Crystal & Space group & System & Theory & Result & measured \\
\hline
Ag2HgBr2I2 & P1 & +1.5% biaxial strain in (010), no Poisson relaxation & mTASK & calculated energy gap 2.31 eV & - \\
1T-hafnium(IV) selenide & - & [11-20] axis strained uniaxially by -1.5% & mTASK & calculated lowest direct band-gap energy E_dir 2.237 eV & unstrained HfSe2 (1T, P-3m1): smallest direct gap = 2.02 eV (reflectivity) \\